Simulation summary

monoclinic Nb-Al compound NbAl₂ [P2/m] / r²SCAN / lattice constant a: 3.935 angstrom / unit-cell edge length b: 3.922 angstrom / lattice parameter c: 6.546 angstrom / calculated density: 5.063 g cm⁻³ / mean NN distance: 2.697 angstrom / mean Nb–neighbor distance (12 nearest neighbors): 2.856 angstrom
Rb4OBr2 [I4/mmm], (100) surface, 5.4 Å film / r²SCAN / computed band-gap energy: 1.31 eV
cubic V-Pd compound VPd₃ [Pm3̄m] / GGA-PBEsol / DOS near EF (about ±0.4 eV): 1.006 states/eV per atom / degree of spin polarisation around EF: 73.45 % / largest atomic spin magnetic moment: 1.217 μ_B
(101̄1) rhombohedral Rh-Pd compound RhPd₄ surface [R3̄m], 7.1 Å film / HSE (remark: doubtful: the average over energy may be far from the value at the Fermi level itself, and can even change the other way) / DOS near EF (about ±0.2 eV): 0.895 states/eV per atom
monoclinic Ru-Pt-Ag-Al compound Ru₂Pt₅AgAl₇ [Cm] / MS1 / DOS near EF (about ±0.4 eV): 0.518 states/eV per atom
rhombohedral lanthanum zirconium nitride (LaZrN₂) [R3̄m], point defect P_N, 1 in 14 / TASK / DOS near EF (about ±0.4 eV): 0.253 states/eV per atom
tetragonal cesium magnesium manganese fluoride (Cs₂MgMnF₆) [P4/mmm] / GGA-PBEsol / bulk modulus: 71 GPa
tetragonal Sc-Pd-Ga compound Sc₅PdGa₄ [P4/mmm] / WC (remark: doubtful: it includes the strain energy of another functional's geometry) / E_form: -0.71 eV/atom
monoclinic Al₂Ga₆NP₇ [Pm] / HSE / computed width of the largest electronic gap close to EF: 1.552 eV / computed occupied-unoccupied gap: 1.552 eV
monoclinic Pt-Ni-Al compound Pt₆Ni₅Al [C2/m] / AM05 / DOS near EF (about ±0.4 eV): 1.362 states/eV per atom / degree of spin polarisation around EF: -34.78 % / largest atomic spin magnetic moment: 0.645 μ_B
hexagonal gadolinium platinum phosphide (GdPtP) [P6̄m2], (112̄0)-oriented surface, 6.2 Å film / HSE (remark: doubtful: it includes the strain energy of another functional's geometry) / specific surface energy: 1.48 J/m^2
trigonal In₆Ga₁₂As₃BiSb₁₄ [P31m] / TPSS / computed occupied-unoccupied gap: 0.000 eV
YScAl2N4 [R3m], (11-20) surface, 7.8 Å film / r²SCAN+SOC / electron affinity (EA): 2.22 eV
monoclinic lithium copper rhodium oxide (Li₂CuRhO₄) [P2/m], point defect Al_Cu, 1 in 4 / r²SCAN / lattice constant a: 5.251 angstrom / unit-cell edge length b: 2.844 angstrom / lattice parameter c: 5.337 angstrom / mean distance between the dopant and its 4 nearest neighbours: 1.912 angstrom / relative variation of the volume per atom: -2.333 %
tetragonal tin sulfide (SnS) [I4/m], (100)-oriented surface, 5.5 Å film / HSE / ionization potential (IP): 5.29 eV; vs expt.: SnS (orthorhombic (GeS-type, Pnma)): ionisation energy = 4.87 eV ((100) face, XPS secondary cut-off)
tetragonal niobium selenide (Nb₃Se₂) [I4/mmm], free-standing 2D crystal, 1 layer / HSE06+D3(BJ) (remark: doubtful) / work function: 3.98 eV
VNICl₃, point defect S_Cl (site 3 of 3) in a sheet, 8.33% S / optPBE-vdW (remark: doubtful) / ionization potential (IP): 6.68 eV
tetragonal Ag-Cu-Al compound AgCu₂Al₄ [I4mm], point defect Zn_Cu (next to 8 Al and 4 Cu), 1 in 10 / GGA-PBEsol / energy of substitution: 0.37 eV
hexagonal Zr-Ti-Al compound Zr₂Ti₃Al [P6̄2c] / LDA / DOS near EF (about ±0.4 eV): 1.277 states/eV per atom
tetragonal Sr-Au-Al-Sn compound Sr₂Au₄AlSn₃ [P4̄m2], neutral point defect V_Au (site 2 of 3), 30-atom cell, from the pure elements / r²SCAN+SOC (remark: doubtful: it includes the strain energy of another functional's geometry) / formation energy: 0.93 eV
trigonal Al₅InAs₄Sb₂ [P3m1] / LAK (remark: doubtful) / computed width of the largest electronic gap close to EF: 0.208 eV
rhombohedral nickel gold antimonide (Ni₃AuSb₈) [R3̄] / HSEsol / DOS near EF (about ±0.4 eV): 0.316 states/eV per atom
NbAl2W12 [I4/m] / GGA-PBEsol / volume: 15.7 Å³/atom
(100) orthorhombic SnSi₄C₂Ge₃ surface [Imm2], 7.0 Å film / LDA / computed band-gap energy: 0.19 eV